(010) Ti2Mo3Si3 surface (Ibam, orthorhombic), 9.7 Å thick film / r²SCAN / mean nearest-neighbour distance 2.506 Å / film thickness t from the outermost nuclear positions 8.599 Å / smallest interatomic separation 2.424 Å
(10-10) Y3CuAl3Si2 surface (P-62m, hexagonal), 5.9 Å thick film / GGA-PBEsol / electron work function 3.16 eV
(010) TiCoNi4Al4 surface (Cm, monoclinic), 6.1 Å thick film / r2SCAN+rVV10 / density of states within about 0.2 eV of the Fermi energy 0.637 states/eV per atom
Y2Pt3AuAl4 (P-4m2, tetragonal), neutral native gold interstitial (Au_i), 30-atom supercell, elemental reference states / vdW-DF2 (remark: doubtful: it includes the strain energy of another functional's geometry) / formation enthalpy 2.83 eV
La2Co5B4 (Fmmm, orthorhombic), rhodium dopant on a cobalt site (RhCo) (site 2 of 3), substitution level 1/15 / WC / density of states within about 0.4 eV of the Fermi energy 0.486 states/eV per atom
TaSeS (Cm, monoclinic) / MS-PBEl (remark: doubtful: it includes the strain energy of another functional's geometry) / E_form -0.81 eV per atom
FeIn2S4 (I-42m), (101) surface, 14.8 Å film / HSE / net magnetic moment μ 0.57 μB per atom
IrGa2 (P-62m, hexagonal), tin dopant on a gallium site (SnGa) (12-fold site), substitution level 1/18 / BEEF-vdW (remark: doubtful: it includes the strain energy of another functional's geometry) / substitutional energy 0.82 eV
La5Ru2Zn (Fmmm, orthorhombic) / HSE / density of states within about 0.4 eV of the Fermi energy 0.769 states/eV per atom
ZrTi3N4 (I4/mmm, tetragonal), boron dopant on a nitrogen site (BN) (next to 4 Ti and 2 Zr), substitution level 1/16 / HSE / density of states within about 0.4 eV of the Fermi energy 0.276 states/eV per atom
Al4InP3Sb2 (Imm2, orthorhombic) / GGA-PBEsol (remark: doubtful) / electron effective mass m* 0.36 m0
Ga2TeSe (P63mc), sheet, 1 layer / LDA / calculated minimum direct energy gap 1.121 eV; vs experimental value: GaTe0.5Se0.5 (alloy, monoclinic, C2/m): band gap 1.8 eV (nanostructure, photoluminescence)
Nb3ReSe8, tantalum dopant on a niobium site (TaNb) (site 3 of 3) in a sheet, substitution level 1/9 / MACE-MPA-0 (machine-learned potential) / substitutional energy -0.23 eV
VMn3Te8 (R-3m, rhombohedral), two-dimensional structure, layer count 2 / vdW-DF-C09 / net magnetic moment μ 0.86 μB per atom
FeNi5 (Cmmm), (010) surface, 10.4 Å film / HSE (remark: doubtful: the run may have ended in a false, metastable or unconverged electronic or spin state) / net magnetic moment μ 1.15 μB per atom
Ru5Rh3Pt2 (P3m1), Cu substituting for Rh (site 3 of 3), 8.33% Cu / HSE / density of states within about 0.4 eV of the Fermi energy 0.864 states/eV per atom